Simulation summary

compound; symmetry; case; functional; remark; result; experimental value
Pb4SnSTe4; R3m; -; rev-vdW-DF2; doubtful; electron band mass 0.13 m₀; -
cubic STO; -; (001) biaxial strain, ε = +1.6%; PET-OMat-S (machine-learned potential); -; mean atomic volume 12.5 Å^3/atom; unstrained SrTiO3 (Pm-3m): volume = 11.91 Å³/atom (diffraction)